First-principles data

CsKMgPb (Ama2), Na substituting for K, 1 in 8
functional: HISS
theoretical widest gap near the Fermi level: 0.305 eV
theoretical gap between filled and empty levels: 0.305 eV

Al₇P₃As₄ (R3m, No. 160), neutral V_Al center (site 5 of 7), 42 atoms/cell
functional: HSE
remark: doubtful: a hybrid seldom loses a moment, so this one has probably kept a false state from its start
theoretical widest gap near the Fermi level: 0.656 eV
theoretical gap between filled and empty levels: 0.000 eV
net spin moment of the cell: 0.000 μB
largest spin moment on one atom: 0.314 μB

cubic ceria
functional: HSE
theoretical widest gap near the Fermi level: 3.619 eV
theoretical gap between filled and empty levels: 3.619 eV
lab value: band gap 3.2 eV (approximate value)

MgPb₃S₃Se (R3m, No. 160), neutral V_Se center, 32 atoms/cell
functional: DD-RSH-CAM
theoretical widest gap near the Fermi level: 0.667 eV
theoretical gap between filled and empty levels: 0.667 eV

Cd₆STe₅ (C222, No. 21)
functional: HSE
theoretical widest gap near the Fermi level: 1.503 eV
theoretical gap between filled and empty levels: 1.503 eV

ordered Cs₀.₅Rb₀.₅LaO₂ (P-6m2, No. 187), neutral V_Cs center, 32 atoms/cell
functional: r2SCAN+D4
theoretical widest gap near the Fermi level: 3.761 eV
theoretical gap between filled and empty levels: 0.000 eV

chalcopyrite MgSiAs2 (I-42d), Co substituting for Si, 1 in 10
functional: DD-r2SCANH
theoretical widest gap near the Fermi level: 1.053 eV
theoretical gap between filled and empty levels: 0.000 eV
net spin moment of the cell: 1 μB
largest spin moment on one atom: 1.909 μB
lab value: undoped MgSiAs2 (I-42d): band gap 1.83 eV

barium titanate (Pm, No. 6), neutral V_O center (next to 2 Ti), 30 atoms/cell
functional: PBE0
remark: doubtful: the moment doesn't fit the electron count, so bands are partly filled on this k-mesh
theoretical widest gap near the Fermi level: 2.430 eV
theoretical gap between filled and empty levels: 0.000 eV
net spin moment of the cell: 1.5 μB
largest spin moment on one atom: 0.360 μB
lab value: undoped BaTiO3 (tetragonal, P4mm): band gap 3.26 eV (298 K)